Simulation summary

Compound & Symmetry & System & Theory & Remark & Result & expt. \\
\hline
hexagonal close-packed Ag & - & - & DFT (PBE) & doubtful & density of states within about 0.4 eV of the Fermi energy 0.273 states/eV per atom & - \\
ZrGeSi$_2$N$_4$O$_2$ & P1, No. 1 & - & DFT (PBEsol) & - & cell volume per atom 13.7 Å^3/atom & - \\
TiMoCN & P3m1 & In substituting for Mo, 1 in 9 & r2SCAN meta-GGA & - & ΔE$_{sub}$ 1.92 eV & - \\
Hg$_2$GeO$_4$ & Fddd, No. 70 & sheet, 2 monolayers & HSE06@PBE & - & E$_{vac}$ − E$_{VBM}$ 7.97 eV & - \\
InGaAsSb & Pm, No. 6 & neutral Ga-on-In antisite defect (GaIn) (site 2 of 2), 32-atom supercell, referenced to the pure elements & PET-MAD-S 1.6 (machine-learned potential) & - & ΔE$_f$ -0.10 eV & - \\
Hg$_4$ZnS$_5$ & R3m, No. 160 & (11$\bar{2}$0) surface plane, 6.2-Å-thick slab & DFT (PBE) & - & E$_{vac}$ − E$_{CBM}$ 4.64 eV & - \\
B1 ScN & - & - & DFT (PBE) & - & longitudinal wave velocity of the polycrystalline aggregate 9.765 km s⁻¹; transverse elastic wave velocity in the polycrystal 6.033 km s⁻¹; Θ$_D$ (elastic) 877.0 K & Debye temperature = 721 K \\
Y$_2$VPO$_8$ & I$\bar{4}$m2, No. 119 & - & DFT (PBEsol) & - & electron effective mass m* 1.76 m₀ & - \\
CaCl2-type GeO$_2$ & - & F atom occupying an O lattice site (FO), -1% (100) epitaxial strain, dopant fraction 1/16 & SevenNet-l3i5 (machine-learned potential) & - & ΔE$_{sub}$ 0.24 eV & - \\
VO$_2$(R) & - & (0 0 1) surface plane, 5.7-Å-thick slab & vdW-DF2 & doubtful: it includes the strain energy of another functional's geometry & surface energy 1.02 J m-2 & - \\
CdCrSe$_2$ & R3m, No. 160 & (11$\bar{2}$0) surface plane, 4.2-Å-thick slab & WC & - & E$_{vac}$ − E$_{CBM}$ 4.11 eV & - \\
Bi4TeS3Se2 & P2/m & - & PBE+D3(BJ) & - & electron effective mass m* 0.16 m₀ & - \\
AgCl & - & (001) film, about 11 Å thick, with potassium in place of the outermost silver & r2SCAN+rVV10 & - & E$_{vac}$ − E$_{VBM}$ 3.14 eV & - \\
InBiPBr & - & sheet, at an in-plane biaxial strain of +2% & DFT (PBEsol) & - & a 4.083 Å; vertical distance between the top and bottom atoms 4.790 Å & - \\
Pb$_2$TeS & R$\bar{3}$m, No. 166 & (11$\bar{2}$0) surface plane, 4.4-Å-thick slab & revPBE & - & computed bandgap energy 1.60 eV & - \\
MgTiO$_3$ & R32, No. 155 & - & SevenNet-0 (machine-learned potential) & - & elastic stiffness constant C$_{44}$ 69.11 GPa; maximum phonon frequency at Γ (simulation cell) 672.5 cm⁻¹ & - \\
TiFeB2 & Pmn21 & - & r2SCAN meta-GGA & not the ground state & density of states within about 0.2 eV of the Fermi energy 0.342 states/eV per atom; degree of spin polarisation around E$_F$ 20.96 %; maximum site-projected spin moment 2.095 Bohr magnetons & - \\
Ge3Si2C & Cm & Ga substituting for Ge (next to 1 C), 1 in 18 & DFT (PBEsol) & - & a 12.26 Å; lattice parameter b 3.558 Å; c-axis length 5.284 Å; average distance from the dopant site to its nearest neighbor 2.045 Å; volume change per atom -0.356 % & - \\
Pt & - & (0 0 1) surface plane, 15.9-Å-thick slab & r2SCAN meta-GGA & - & WF 5.76 eV & Pt (fcc (A1), Fm-3m): work function = 5.3 eV (thermionic) \\
fluorite MgF2 & Fm-3m & - & GW (G0W0@PBE) & - & computed bandgap energy 10.11 eV & MgF2 (P42/mnm): band gap = 12.0 eV \\
fluorite CdF2 & Fm-3m & (110) surface, 7.5 Å film & optB86b-vdW & - & computed min. direct gap 3.301 eV & bulk CdF2 (Fm-3m): smallest direct gap = 8.7 eV \\
VMoN$_2$ & P$\bar{3}$m1, No. 164 & (10$\bar{1}$0) surface plane, 7.2-Å-thick slab & DFT (PBEsol) & - & WF 4.53 eV & - \\
rorisite (CaFCl) & P4/nmm, No. 129 & - & PBE+D4 & doubtful & reciprocal of the direction-averaged inverse hole effective mass 5.783 m₀ & - \\
NiS & Fm$\bar{3}$m, No. 225 & (0 0 1) surface plane, 4.7-Å-thick slab & PET-OMat-S (machine-learned potential) & - & surface energy 0.20 J m-2 & - \\